Calculated properties

Within r2SCAN, Ba3P4Zn2 (space group C2/m) is found to have a volume of 25.9 Å³ per atom. Within PBEsol, BeSe2Te3Zn4 (space group Cm) is found to have a volume of 24.4 Å³ per atom. Ba2CInSr (space group P4/mmm) was studied in r2SCAN, where its volume equals 34.8 Å³ per atom. Within r2SCAN, A15 SbV3 (space group Pm-3n) is found to have a volume of 14.7 Å³ per atom. Experimentally, SbV3 (Pm-3n) has a volume of 14.71 Å³/atom (diffraction). Within r2SCAN, AgCuIn2S4 (space group I-4) (at p = 4 GPa) is found to have a volume of 21.7 Å³ per atom. Ni2Pt2V (space group C2/m) was studied in PET-OMat-S (machine-learned potential), where its volume equals 13.2 Å³ per atom. Within HSE03+SOC, CuRhTa4 (space group Cmmm) is found to have a volume of 16.5 Å³ per atom. C15b Laves phase Cu4MgSn (under biaxial strain of -1% in the (001) plane) was studied in r2SCAN, where its volume equals 14.1 Å³ per atom. Within PBEsol, Cu2S3Si (space group Imm2) (under biaxial strain of -0.75% in the (010) plane) is found to have a volume of 16.9 Å³ per atom. Within vdW-DF3-opt2, CsLiNaS4Ta (space group I-4) (at p = 2 GPa) is found to have a volume of 25.3 Å³ per atom. Within TM, C3Nb2Si3W4 (space group P3m1) is found to have a volume of 12.8 Å³ per atom. As4CuZr2 (space group P-4m2) (under biaxial strain of -0.75% in the (001) plane) was studied in MACE-MPA-0 (machine-learned potential), where its volume equals 18.3 Å³ per atom. half-Heusler HfRhSb was studied in LDA, where its volume equals 19.7 Å³ per atom. NbRu7 (space group P-6m2) was studied in BEEF-vdW, where its volume equals 14.4 Å³ per atom. Within HSE06, TiAl (titanium monoaluminide) (space group Fd-3m) (remark: doubtful) is found to have a volume of 16.4 Å³ per atom. Mg2Ga2PN (space group Imma) was studied in r2SCAN, where its volume equals 16.4 Å³ per atom.